Calculated properties

RPBE gives scandium niobate in P-4m2 (at 5 gigapascals) a calculated direct band gap of 2.213 eV. In experiments on ScNbO4 (monoclinic wolframite-type, P2/c) at ambient pressure, the band gap is 4.8 eV (powder, UV-vis diffuse reflectance).